ruthenium tantalum oxide (Ru$_{4}$Ta$_{5}$O$_{18}$) (space group P4$_{2}$/mnm, #136) by r2SCAN => computed bandgap energy 0.00 eV
silver bismuth sulphide (space group C2/c, #15) by DD-RSH-CAM with spin-orbit coupling => computed bandgap energy 0.93 eV [lab value: AgBiS2 (alloy, Fm-3m): band gap 0.98 eV (295 K, UV-Vis-NIR absorption)]
yttrium indium nitride (Y$_{6}$In$_{2}$N) (space group Fm$\bar{3}$m, #225) by r2SCAN+rVV10 => computed bandgap energy 0.00 eV
BaLaCuThS$_{5}$ (space group Fmmm, #69) by HSE06 => computed bandgap energy 1.50 eV
La7BiAuTa7O32 (space group P1) by r2SCANh => computed bandgap energy 2.03 eV
intermetallic ZrCo$_{2}$Al$_{5}$ (space group I4/mmm, #139) by r2SCAN => computed bandgap energy 0.00 eV
Zn$_{4}$PSeSCl (space group Pc, #7) by HSE06 => computed bandgap energy 2.78 eV
silver cadmium indium sulfide (AgCd$_{2}$InS$_{4}$) (space group Cmmm, #65) by HSE06 => computed bandgap energy 0.78 eV
magnesium nickel titanium oxide (Mg$_{16}$NiTi$_{15}$O$_{48}$) (space group R3, #146) by GW (G₀W₀@r2SCAN) => computed bandgap energy 3.07 eV
TiRe3N2 (space group P63/mmc) by r2SCAN => computed bandgap energy 0.00 eV
La$_{11}$TcTe$_{11}$S$_{6}$I (space group Cm, #8) by r2SCANh => computed bandgap energy 0.93 eV
La$_{3}$CdP$_{3}$Te (space group R3m, #160) by G0W0 with spin-orbit coupling => computed bandgap energy 0.34 eV
Li$_{6}$ZnGe$_{3}$Te$_{2}$S$_{8}$ (space group C2, #5) by HSE06 => computed bandgap energy 2.98 eV
PbSi$_{3}$C$_{4}$ (space group P$\bar{4}$3m, #215) by HSE06 => computed bandgap energy 2.84 eV
CdZn$_{3}$In$_{4}$Ge$_{4}$N$_{12}$ (space group P1, #1) by DD-r2SCANH with spin-orbit coupling => computed bandgap energy 2.17 eV
Bi$_{3}$SbS$_{6}$ (space group Pm, #6) by G0W0 with spin-orbit coupling => computed bandgap energy 1.24 eV
Sr$_{3}$BiCuTi$_{3}$O$_{12}$ (space group Cc, #9) by HSE06 => computed bandgap energy 2.13 eV
Ti5WO13 (space group P2/m) by HSE06 => computed bandgap energy 2.53 eV
CaSc2S4 (space group Pnma) by HSE06 => computed bandgap energy 2.26 eV
divanadium pentoxide (space group I4/m, #87) by r2SCAN+D4 => computed bandgap energy 2.39 eV [lab value: V2O5 (Pmmn): band gap 2.34 eV]
iron aluminum carbide (Fe$_{6}$Al$_{2}$C) (space group Fm$\bar{3}$m, #225) by r2SCAN => computed bandgap energy 0.00 eV
Mg26Cd9SnTe36 (space group P-4m2) by HSEsol => computed bandgap energy 1.55 eV
intermetallic LaNiGa$_{3}$ (space group Cmmm, #65) by r2SCAN => computed bandgap energy 0.00 eV
BaB$_{8}$C$_{2}$N$_{6}$ (space group Pnnm, #58) by HSE06 => computed bandgap energy 2.44 eV
zinc nickel cyanide (space group P4$_{2}$/mcm, #132) by HSEsol => computed bandgap energy 5.25 eV
Sc$_{2}$TeS$_{2}$ (space group Immm, #71) by r2SCAN => computed bandgap energy 1.13 eV
Ba$_{12}$MoSn$_{4}$P$_{10}$Cl (space group P1, #1) by HSE06 => computed bandgap energy 0.82 eV
KHf$_{7}$TaC$_{2}$N$_{8}$ (space group Pm, #6) by r2SCAN => computed bandgap energy 0.00 eV
Mo$_{2}$Sn$_{30}$Ge$_{15}$Si$_{15}$Sb$_{2}$ (space group P1, #1) by HSE06 => computed bandgap energy 0.40 eV
KLaMgTeO6 (space group I-4) by HSE06 => computed bandgap energy 4.53 eV
Re$_{3}$GeAs$_{6}$ (space group I4/mmm, #139) by HSE06 => computed bandgap energy 0.57 eV
CrAuS2 (space group R-3m) by HSE06 => computed bandgap energy 1.81 eV